Computed values

Compound, Symmetry, Case, expt., Theory, Remark, Result
YAlTe₃, No. 11, -, -, PBEsol, doubtful, static k value 10.7
Mg₄CdZnO₆, No. 164, -, -, PBEsol, -, minimum optical phonon frequency ω_min at the Γ point (imaginary modes negative) 73.11 cm-1; average electronic part of the relative permittivity 3.956; strong-absorption edge at α = 10 × 10⁴ cm⁻¹ 3.703 eV; reflectivity R(λ = 589 nm) 12.81 %; refractive index at 589 nm 2.115; imaginary part of the refractive index at 589 nm 0.001
Al5P4As, I-4m2, -2.4% uniaxial strain along [100], -, MS-B86bl, -, energy relative to the unstrained structure 5.167 meV/atom; stress along the uniaxial loading direction (positive for tension) -3.240 GPa
Cd₅S₂Se₃, No. 119, -, -, Stillinger-Weber (force field), -, mean atomic volume 26.5 Å3/atom
Ba2ScZrO6, Fm-3m, -, -, PBEsol+SOC, -, mean density of states in a window of roughly ±0.2 eV centred on EF 0.717 states/eV per atom
K2InScS4, P-3m1, -, -, PET-MAD-S 1.6 (machine-learned potential), -, K0 51 GPa
BaSrCdMoO₆, No. 216, on the lattice of BaSrZnMoO6, -, r2SCAN, without LO-TO splitting, highest optical phonon frequency at Γ 932 cm-1
epsilon-cobalt monosilicide, -, -, -, PBEsol0, -, calculated smallest direct gap 0.394 eV
Ta₄Mo₃, No. 191, -, -, r2SCAN, without LO-TO splitting, highest optical phonon frequency at Γ 318 cm-1
WMo₃S₈, No. 187, -, -, r2SCAN+D3(BJ), -, minimum optical phonon frequency ω_min at the Γ point (imaginary modes negative) 19.97 cm-1
calcium monosulfide (CaS), No. 160, -, CaS (Fm-3m): smallest direct gap = 5.3 eV, GW (G₀W₀@r2SCAN), -, calculated smallest direct gap 5.295 eV
2H-SiC, P63mc, -1.2% uniaxial strain along [1-100], "unstrained SiC (3C, F-43m): smallest direct gap = 6.0 eV (298 K)", HSE06, -, calculated smallest direct gap 5.120 eV
K3RbAg2Bi2, Pm, -, -, PBEsol, doubtful, static k value 13.6
β-Sn, I41/amd, "+1% uniaxial strain along [001], other dimensions held", -, GFN1-xTB (tight binding), -, minimum optical phonon frequency ω_min at the Γ point (imaginary modes negative) -56.74 cm-1
CdPbF6, R-3, -, -, MGGAC, -, calculated smallest direct gap 2.872 eV
Cu₂AgAl₃O₆, No. 12, -, -, PBEsol, -, mean atomic volume 10.3 Å3/atom
WNb₂Mo₃, No. 65, -, -, HSEsol, -, mean density of states in a window of roughly ±0.2 eV centred on EF 0.420 states/eV per atom
orthorhombic ruthenium diboride, -, -, volume = 8.97 Å³/atom (diffraction), r2SCAN+SOC, -, mean atomic volume 9.0 Å3/atom
Cd₄HgSSeTe₃, No. 8, -, -, r2SCAN, -, mean separation ⟨d⟩ between cadmium and its 4 closest neighbors 2.730 Å; mean separation ⟨d⟩ between mercury and its 4 closest neighbors 2.821 Å
NbVN2, Imm2, +2.4% uniaxial strain along [001], -, PBEsol, doubtful, polarization-averaged intraband plasma energy 1.724 eV
NbMoSSe₃, No. 156, -, -, r2SCAN+D3(BJ), -, minimum optical phonon frequency ω_min at the Γ point (imaginary modes negative) 23.79 cm-1
RbKLiBi, No. 11, -, -, PBEsol, -, heat of formation -0.42 eV per atom
WNb₃C₄, No. 187, -, -, HSE12, -, calculated band gap 0.00 eV
InGaS₂Te, No. 9, -, -, HSE06, -, S-wave velocity of the polycrystalline material 1.786 km/s; Debye temperature ΘD from the average sound velocity 191.6 K